First-principles data

Within self-consistent phonons (a learned potential corrected by r2SCAN, on DFT's structure as the potential relaxed it when warm), Ba3ZnON2 (P4/mmm) is found to have a vibrational free energy at 600 K from SCPH with an r2SCAN-corrected potential of -155.9 meV per atom, a SCPH atomic volume at 600 K using an r2SCAN-corrected potential of 22.62 A^3/atom and a σ^A (600 K, SCPH, r²SCAN-corrected ML potential) of 0.362.
Within r²SCAN, Co2 In1 Y2 (Cmmm) is found to have a V/N of 21.1 A^3/atom.
As1 Bi1 Ca2 O6 (Cmc21) was studied in r²SCAN, where its E_form equals -2.31 eV per atom.
Hf1 La3 O1 (Pm-3m) was studied in Meep, on r2SCAN, where its extinction ratio of the wire-grid polarizer at 193 nm equals 7.7 dB and its transmittance of the wire-grid polarizer at 193 nm equals 20 %.
Within r2SCAN, with independent particles, O1 Ti2 Zr1 (Cmmm) is found to have a film k at 193 nm of 1.88, a film RI at 193 nm of 0.96 and a thickness for OD 3 at 193 nm of 60 nm.
Bi2 Se1 Te2 (R-3m) (temperature: 600, bands: hse06, carriers: electrons, doping: 19) was studied in strained cells' levels (r2SCAN, without spin-orbit coupling), where its electron deformation potential equals 5.0 eV.
Fe2 Si2 Tm1 (I4/mmm) was studied in r²SCAN (remark: 4f moments left out), where its magnetic moment equals 0.99 Bohr magnetons per atom.
LiTa3O8 (C2/c) was studied in HSE, where its calculated Eg equals 4.98 eV.
Within r2SCANh, N2 W1 Zn1 (P63mc) is found to have a static dielectric constant ε0 of 18.3.
Bi2 Ni1 O6 (P312) was studied in r2SCAN+U, where its V/N equals 12.9 A^3/atom.
Mo1 O12 Y6 (R-3) (temperature: 300) was studied in Boltzmann equation in the hybrid HSE06, where its direction-averaged lattice thermal conductivity κ_lat at 300 K from the HSE06 phonon BTE equals 3.17 W m⁻¹ K⁻¹, its LTC in the most thermally resistive direction at 300 K from the phonon Boltzmann equation at the HSE06 level equals 2.87 W m⁻¹ K⁻¹, its ratio of maximum to minimum directional lattice thermal conductivity at 300 K from the Boltzmann transport equation with HSE06 equals 1.31, its average phonon broadening relative to mode frequency at 300 K from the BTE with the HSE06 hybrid functional equals 3.39 % and its coherence fraction κC/κL at 300 K (HSE06, BTE) equals 19.26 %.
Within HSE, wolframite-type scandium tantalate (P2/c) is found to have a calculated smallest direct gap of 5.81 eV.
Nb1 O8 Se2 Y1 (P21/c) was studied in phonons at Γ and the response to a field (r2SCAN), where its static permittivity entered in the AMSET transport calculation equals 7.5 and its effective polar optical phonon energy ħω_po equals 48 meV.
V4AlC3 MAX phase was studied in r²SCAN, where its V/N equals 10.4 A^3/atom.
Within r2SCAN+rVV10, the (11-20) surface of Rb2Te2 (P-62m) (remark: may be polar) is found to have a surface energy σ of 0.30 J/m².
Within Boltzmann equation in r2SCAN, PrCrB4 (Pbam) (remark: without scattering by electrons or spins; metallic, and in good metals electrons carry most of the heat; the lattice part leaves out scattering by electrons, so may be too high) is found to have an anisotropy factor κ_lat(max)/κ_lat(min) at T = 300 K from the BTE with the r2SCAN meta-GGA of 1.73, a lattice contribution to the thermal conductivity along the least conducting axis at 300 K, calculated by solving the BTE with the r²SCAN functional of 25.79 W m⁻¹ K⁻¹ and a r²SCAN-calculated mean κph at 300 K of 33.0 W m⁻¹ K⁻¹.
Within r2SCAN+rVV10, Al1 Cd1 Sb1 Te1 (Pmn21) is found to have a calculated smallest direct gap of 1.54 eV.
In experiments on Cu3VSe4 (P-43m), the thermal conductivity is 7.07 W/(m K) (polycrystal, 99% dense, 323 K, less the electrons' part, laser flash with Dulong-Petit heat capacity). Within Boltzmann equation in the hybrid HSE06, Cu3VSe4 (copper vanadium selenide) (P-43m) (temperature: 300) is found to have a direction-averaged lattice thermal conductivity κ_lat at 300 K from the HSE06 phonon BTE of 5.40 W m⁻¹ K⁻¹, a LTC in the most thermally resistive direction at 300 K from the phonon Boltzmann equation at the HSE06 level of 5.40 W m⁻¹ K⁻¹, a ratio of maximum to minimum directional lattice thermal conductivity at 300 K from the Boltzmann transport equation with HSE06 of 1.00, an average phonon broadening relative to mode frequency at 300 K from the BTE with the HSE06 hybrid functional of 1.77 % and a coherence fraction κC/κL at 300 K (HSE06, BTE) of 1.33 %.
Sr2Fe3O8 (P-1) was studied in r²SCAN, where its G-modulus equals 47 GPa and its Young's modulus E equals 121 GPa.
scheelite-type lithium yttrium molybdate (I-4) was studied in r2SCAN with independent particles and HSE06's gap, where its Abbe number equals 28.7, its difference in optical absorption threshold between polarizations equals 0.08 eV, its IPA optical dielectric constant equals 4.40, its photovoltaic efficiency limit for an absorber thickness of 500 nm equals 0.0 % and its linear absorption coefficient at a wavelength of 589 nm equals 0.00 per μm.
The (21-30) facet of Ca2 Ga3 Ru1 (P63/mmc) was studied in r²SCAN, where its surface energy σ equals 0.97 J/m².
Within HSEsol, Be1 Cu2 Si1 Te4 (I-42m) is found to have a V/N of 24.4 A^3/atom.
Experiment gives CaCN2 (R-3m) a density of 2.3 g/cm³ (given as specific gravity). CaCN2 (calcium cyanamide) (R-3m) was studied in r²SCAN, where its ρ_calc equals 2.30 g/cm^3, its energy above the convex hull of competing phases equals -453 meV per atom and its atomization energy per atom equals 5.84 eV per atom.
Within r2SCAN+D4, La1 Te5 (Cmcm) is found to have an E_form of -0.67 eV per atom.
Within r2SCANh, GeO (germanium monoxide) (P212121) is found to have a calculated smallest direct gap of 1.73 eV, a ρ_calc of 4.80 g/cm^3 and an energy above the convex hull of competing phases of 218 meV per atom.
Within perturbation theory (r2SCAN), Na4 P2 Zn1 (R-3m) is found to have an ε∞ (AMSET input) of 5.0.
half-Heusler zirconium nickel tin (F-43m) was studied in HSE06, with r2SCAN's spin-orbit correction, where its calculated photodiode band gap equals 0.58 eV.
Within r2SCAN, for the best-conducting or the mean polarisation, La2 Ni1 P2 (P63/mmc) (remark: above a zero of ε1 at 0.53 eV that is too damped to count) is found to have an energy ħω_pl of the lowest plasma resonance (highest-conductivity or mean polarisation) of 15.03 eV.
Ba2 Hf1 S4 (I4/mmm) was studied in G0W0 with spin-orbit coupling, where its calculated Eg equals 2.08 eV.
Within r2SCAN+rVV10, Ba2 Bi1 Sn2 (Cmmm) is found to have a ρ_calc of 6.62 g/cm^3, an energy above the convex hull of competing phases of 36 meV per atom, an atomization energy per atom of 3.63 eV per atom and a Fermi-level density of states of 0.32 per eV per atom.
Within r²SCAN, Cu2 P2 Sc1 (P-3m1) is found to have an E_form of -0.77 eV per atom.
ordered Ba0.2Sr0.8O (R-3m) was studied in r²SCAN, where its E_form equals -2.92 eV per atom.